First-principles data

formula, symmetry, case, theory, remark, result, experimental value
AgHgGaSe3, C2, -, DFT-HSE06, -, calculated minimum direct energy gap 1.41 eV, -
Te4TiZr4, I4/m, -, r2SCAN+rVV10, -, ρ 6.97 g/cc; energy above the convex hull of competing phases 27 meV/atom; cohesive energy of the solid 5.25 eV atom⁻¹; density of states at the Fermi energy 0.56 per eV per atom, -
ζ-N3Ti4, -, -, DFT-r2SCAN, -, magnetic moment per atom 0.0 μB/atom, -
SrCa2H6, P-3m1, -, r2SCAN+rVV10, -, volume 14 Å3/atom, -
barium iodide, Pmn21, -, DFT-r2SCAN, -, ρ 4.38 g/cc; energy above the convex hull of competing phases 22 meV/atom; cohesive energy of the solid 3.58 eV atom⁻¹, "BaI2 (Pnma): cohesive energy 237 kcal/mol; BaI2 (orthorhombic, Pnma): density 5.15 g/cm³ (298 K)"
CdSe4SnSr, Ama2, -, r2SCAN+rVV10, -, E_f -1.1 eV atom⁻¹, -
GeIrTh, P-62m, -, DFT-PBEsol, -, intrinsic resistivity at 300 K 45 μΩ·cm, -
Ag3NaTe4, Pnma, -, r2SCAN+rVV10, -, E_f -0.2 eV atom⁻¹, -
Ba2YTaO6, Fm-3m, -, DFT-HSE06, -, calculated minimum direct energy gap 5.00 eV, "band gap 4.6 eV (powder, diffuse reflectance)"
As3Ge4P5, Cm, -, optB86b-vdW, -, calculated minimum direct energy gap 1.37 eV, -
CuLi2O4U, I4/mmm, -, r2SCAN+U, -, calculated minimum direct energy gap 1.01 eV, -
CaInPd2, Fm-3m, -, "r2SCAN, for the best-conducting or the mean polarisation", -, energy of the first plasmon for the polarisation of highest conductivity or averaged over polarisations 11.69 eV, -
Nowotny–Juza AsCdLi, -, -, DFT-HSE06, -, calculated minimum direct energy gap 0.69 eV, -
ScNi2Si2, I4/mmm, -, DFT-PBEsol, -, phonon-limited resistivity along the most conductive direction at 300 K 10.62 μΩ·cm; ratio of the largest to the smallest principal resistivity 1.85; resistivity of a square wire of width 8 nm at 300 K 17.3 μΩ·cm, -
BC5Ca, Amm2, -, "r2SCAN, for the best-conducting or the mean polarisation", -, energy of the first plasmon for the polarisation of highest conductivity or averaged over polarisations 2.41 eV, -
BaTl2Bi, Fm-3m, -, DFT-PBEsol, -, magnetic moment per atom 0.0 μB/atom, -
ZrTi2, P6/mmm, -, DFT-PBEsol, -, ρ 5.55 g/cc; density of states at the Fermi energy 1.12 per eV per atom, -
antimony arsenide, R3m, -, r2SCAN+rVV10, -, magnetic moment per atom 0.0 μB/atom, -
BiClF4Tl2, P4/mmm, -, DFT-HSE06, -, calculated minimum direct energy gap 3.33 eV, -
potassium hexatitanate, C2/m, -, "r2SCAN, on the structure from r2SCAN", -, ε_∞ (r2SCAN) 3.97, -
PdSmSn, Pnma, -, DFT-r2SCAN, 4f moments left out, magnetic moment per atom 0.0 μB/atom, -
hexagonal yttrium phosphate, P6222, temperature: 300, "Boltzmann equation in PET-MAD, on a structure that the potential relaxed and DFT didn't", -, "coherence fraction κ_C/κ_L at 300 K (MLIP, BTE) 11 %; relative weight of the four-phonon channel in the scattering of phonons that carry heat, from MLIP-based Boltzmann transport at 300 K 9 %; phonon MFP at 50% of cumulative κ_L at 300 K from the Boltzmann transport equation with an MLIP 13.6 nm", -
PbMgSe2, Pmmn, -, "r2SCAN, of the electrons alone", -, optical anisotropy Δn 0.541; index of refraction (n) 3.159, -
In3Ti, Cmmm, -, DFT-r2SCAN, -, ρ 7.33 g/cc; energy above the convex hull of competing phases 55 meV/atom; cohesive energy of the solid 3.13 eV atom⁻¹; density of states at the Fermi energy 0.50 per eV per atom, -
BTiV, P-62m, -, DFT-r2SCAN, -, magnetic moment per atom 0.0 μB/atom, -
6H hexagonal perovskite barium germanate, -, -, DFT-r2SCAN, -, ε_s 21, -
germanium dibromide, P-3m1, -, r2SCAN+rVV10, -, min. optical phonon freq. 37 cm⁻¹; frequency of the highest optical mode at the Γ point (LO–TO splitting included) 216 cm⁻¹, -
AuLiS2, P42/mmc, -, r2SCAN+rVV10, -, ε_s 9, -
PtTa, P4/mmm, element: Ta, r2SCAN+rVV10, -, Ta EFG V_zz 4.50 10²¹ V/m²; EFG asymmetry parameter η at Ta 0.00; ¹⁸¹Ta quadrupole coupling constant 345.01 MHz; highest nuclear quadrupole resonance (NQR) frequency of ¹⁸¹Ta 73.93 MHz, -
Ca2PbSnSe4, Cmmm, -, DFT-HSE06, -, calculated minimum direct energy gap 0.44 eV, -
BC57CdNa7, P1, "wavelength: 633, thickness: 10", DFT-PBEsol, -, difference in %R between polarizations (λ = 633 nm) 60 points; a* − b* 52, -
Zr2NbTc3, P-3m1, -, r2SCAN+rVV10, -, mean absorption cross section per unit volume of a small sphere in water at wavelengths from 700 to 1350 nm 6.6 μm² per μm³; mean absorption cross section per unit volume of a small sphere in water at wavelengths from 400 to 700 nm 7.7 μm² per μm³, -